Simulation summary

## B2 NiAl, uniaxial strain ∥ [110]: -2%
EAM (force field) results
lowest optical phonon at the zone centre (negative if imaginary): 317.0 cm⁻¹

## Hg$_{2}$ZnSeTe$_{2}$ [No. 44], at 4.5 gigapascals
PBEsol results
remark: without LO-TO splitting
top optical phonon: 213 cm⁻¹

## ordered Sn$_{0.75}$Ge$_{0.25}$O$_{2}$ [No. 115], -1% biaxial strain parallel to (110)
r2SCAN results
strain normal to the (110) plane: 1.131 %

## InBN$_{2}$ [No. 115], +1.5% biaxial strain parallel to (110)
PBEsol results
remark: without LO-TO splitting
top optical phonon: 870 cm⁻¹

## La6MoS12 [R-3]
PBEsol results
remark: without LO-TO splitting
top optical phonon: 367 cm⁻¹

## BaZn$_{2}$SnGe [No. 44]
r2SCAN results
density: 6.411 g/cm³
mean distance to the nearest neighbour: 2.802 Å
lattice constant a: 4.634 Å
lattice constant b: 4.685 Å
lattice constant c: 10.96 Å
mean distance from the Sn site to its 4 nearest neighbours: 2.753 Å

## Hg$_{2}$WO$_{4}$ [No. 15]
HSE06 results
volume: 16.8 Å³ per atom

## TaFeNi2 [I4/mmm]
r2SCAN+rVV10 results
computed band gap: 0.00 eV

## BeB2C2 [Pnnm]
r2SCAN results
volume: 7.6 Å³ per atom

## RbBrF$_{2}$ [No. 166], -2.25% biaxial strain parallel to (0001)
r2SCAN results
computed smallest direct gap: 3.405 eV

## CrB-type VB [No. 63]
revTPSS results
density of states within about 0.2 eV of the Fermi level: 0.295 states/eV per atom
mean Fermi velocity: 4.045 10⁵ m/s

## Sr$_{2}$Ca$_{2}$SiGeO$_{8}$ [No. 5]
r2SCAN+D3(BJ) results
mean electron mass: 0.44 electron masses

## Co$_{4}$Al$_{3}$Sn [No. 123]
r2SCAN results
volume: 12.2 Å³ per atom

## Hf$_{3}$CN$_{2}$ [No. 139]
HSE06 results
density of states within about 0.2 eV of the Fermi level: 0.192 states/eV per atom

## Hg3ZnS4 [I-42m]
PET-MAD-S 1.6 (machine-learned potential) results
energy of formation: -0.42 eV per atom

## Mg$_{2}$OS [No. 122]
PBEsol results
volume: 16.3 Å³ per atom

## Sr$_{2}$OTe [No. 129]
HSE06 results
computed band gap: 2.84 eV

## Rb$_{2}$BaSrSb$_{2}$ [No. 115]
r2SCAN results
mean electron mass: 0.23 electron masses

## InGaAl2Sb4 [P-4m2, No. 115]
PBEsol results
remark: without LO-TO splitting
top optical phonon: 323 cm⁻¹

## Ti$_{2}$MoAlC$_{2}$ [No. 156]
MACE-MPA-0 (machine-learned potential) results
shear modulus (Hill average): 111.8 GPa
Young's modulus (Hill average): 275.5 GPa
elastic constant C11: 364.1 GPa
elastic constant C12: 124.4 GPa
elastic constant C13: 87.23 GPa
elastic constant C33: 251.3 GPa

## InGaTe$_{5}$ [No. 36]
r2SCAN+D3(BJ) results
volume: 34.1 Å³ per atom

## WO$_{2}$ [No. 225]
PET-MAD-S 1.6 (machine-learned potential) results
volume: 9.6 Å³ per atom
experimental value: WO2 (P21/c): volume 11.09 Å³/atom (diffraction)

## Mg$_{2}$GaSn [No. 139], constrained to the Mg$_{2}$AlSn lattice
PBEsol results
density of states within about 0.2 eV of the Fermi level: 0.414 states/eV per atom
mean Fermi velocity: 12.57 10⁵ m/s
Drude plasma energy (mean over directions): 9.322 eV
Drude plasma energy (in the basal plane): 9.871 eV
Drude plasma energy (along c): 8.113 eV
resistivity times mean free path, ρλ (mean over directions): 7.654 10⁻¹⁶ Ω m²

## CsTiO$_{6}$Cl [No. 149], -1.2% biaxial strain parallel to (0001)
r2SCAN results
volume: 15.2 Å³ per atom